DFT results

When Ti6CN5 (P2/m, No. 10) (+3% [010] uniaxial strain) is calculated with DFT (PBEsol) (remark: doubtful: the average over energy may be far from the value at the Fermi level itself, and can even change the other way), the density of states within about 0.4 eV of the Fermi energy is 0.388 states/eV per atom. When AuMn (Pm-3m, No. 221) is calculated with DFT-LDA, the mean atomic volume is 14.8 Å³ per atom. We ran PW91 on palmierite-type Nb2Ba3O8 (+4.5% [1-100] uniaxial strain) and found that its computed E_g (direct) is 4.714 eV. We ran rev-vdW-DF2 on Ge3Ga2Te6 (R3m, No. 160) ((0001) biaxial strain, ε = +3%) and found that its computed E_g is 0.00 eV. When ReSnSe2Te2 (Pm, No. 6) (4.5 GPa) is calculated with r2SCAN+rVV10, the longest Sn–X distance (X = first-shell neighbor) is 3.018 Å and the ΔV/V_0 is -8.921 %. We ran r2SCAN meta-GGA on Al2GaSc3N6 (Amm2, No. 38) and found that its longest Sc–X distance (X = first-shell neighbor) is 2.217 Å. When tantalum dioxyfluoride (TaO2F) (P42/mmc, No. 131) ((100) biaxial strain, ε = -0.8%) is calculated with PET-MAD-S 1.6 (machine-learned potential), the mean atomic volume is 14.7 Å³ per atom. We ran PET-OMAD-S+D3(BJ) (machine-learned potential) on wurtzite magnesium telluride ((10-10) biaxial strain, ε = +3%) and found that its mean atomic volume is 32.9 Å³ per atom. As measured, unstrained MgTe (P63mc) has a volume of 32.42 Å³/atom (diffraction). When Mg2AsO5 (Pnnm, No. 58) (-2% [010] uniaxial strain) is calculated with DFT (PBEsol), the longest As–X distance (X = first-shell neighbor) is 1.712 Å and the avg. transverse strain ε_T is 0.513 %. We ran DFT (PBEsol) on InGaSb2 (P3m1) and found that its mean atomic volume is 31.6 Å³ per atom. When Cr2VHf4N7 (C2/m, No. 12) is calculated with PW91, the computed E_g is 0.00 eV. We ran DFT (PBEsol) on Ni3Pt2Fe5 (P4/mmm, No. 123) ((001) biaxial strain, ε = -0.5%) and found that its lattice parameter a is 2.579 Å, its c-axis lattice parameter is 17.84 Å, its mass density is 11.84 g cm⁻³, its average nearest-neighbor distance ⟨d_NN⟩ is 2.512 Å, its shortest bond length from Pt to its first coordination sphere is 2.579 Å and its longest Pt–X distance (X = first-shell neighbor) is 2.656 Å.